{"compound": "antifluorite K2Se", "method": "r²SCAN", "volume per atom [A^3/atom]": 38, "measured": "volume = 37.69 Å³/atom (diffraction)"}
{"compound": "rock-salt AgBr", "method": "r2SCANh", "ion-clamped dielectric constant": 4.85, "measured": "electronic permittivity = 4.65 (optical dielectric constant)"}
{"compound": "xenotime-type LuPO4", "method": "r2SCAN, at 300 K with vibrations", "volume per atom [A^3/atom]": 12, "measured": "volume = 11.45 Å³/atom (diffraction)"}
{"compound": "orthorhombic MgBaF4", "space_group": "Cmc21", "system": "based on the r²SCAN-rVV10 crystal structure", "method": "r²SCAN", "remark": "of the electrons alone, at long wavelengths", "optical index n": 1.50, "birefringence": 0.0267, "measured": "refractive index = 1.4508 (single crystal, at 532 nm, least principal value, 298 K)"}
{"compound": "rutile CoF2", "method": "BEEF-vdW", "polycrystalline shear modulus G [GPa]": 31.3, "aggregate Young's modulus [GPa]": 84.4, "Poisson's ratio (polycrystalline average)": 0.348, "elastic modulus C11 [GPa]": 107, "elastic modulus C12 [GPa]": 86.9, "elastic modulus C13 [GPa]": 72.4, "measured": "shear modulus = 37.71 GPa (rutile, 298 K, Hill average from single-crystal elastic constants, ultrasonic pulse), Poisson's ratio = 0.347 (rutile, 298 K, Hill average from single-crystal elastic constants, ultrasonic pulse)"}
{"compound": "Fe4O5", "space_group": "Cmcm", "method": "HSEsol", "a-axis lattice constant [Å]": 2.831, "lattice constant b [Å]": 9.766, "unit-cell parameter c [Å]": 12.462, "measured": "a = 2.893, b = 9.807, c = 12.583 Å (X-ray powder diffraction, on the paper's own axes)"}
{"compound": "orthorhombic AlYO3", "space_group": "Pnma", "method": "HSE06+D3", "compression modulus [GPa]": 220, "measured": "bulk modulus = 192 GPa (GdFeO3-type perovskite, isothermal, from high-pressure compression)"}
{"compound": "wolframite-type MoMgO4", "space_group": "P2/c", "method": "HSE06+D3", "remark": "of the electrons alone, at long wavelengths", "optical index n": 2.05, "birefringence": 0.223, "measured": "MoMgO4 (C2/m): refractive index = 1.84 (powder, at 589 nm, greatest principal value, grain immersion in white light)"}
{"compound": "A15 IrCr3", "method": "SCAN", "E_form [eV/atom]": -0.1}
{"compound": "orthorhombic perovskite AlScO3", "method": "r2SCAN+D3", "elastic modulus C33 [GPa]": 419, "elastic modulus C44 [GPa]": 131, "elastic modulus C66 [GPa]": 172}
{"compound": "tetragonal Au2Sc", "space_group": "I4/mmm", "method": "r2SCAN+rVV10", "volume per atom [A^3/atom]": 18}
{"compound": "PbTaSe2", "space_group": "P-6m2", "method": "PBE+D3", "a-axis lattice constant [Å]": 3.428, "unit-cell parameter c [Å]": 9.361, "measured": "a = 3.45, c = 9.35 Å (alpha phase, hexagonal, X-ray diffraction)"}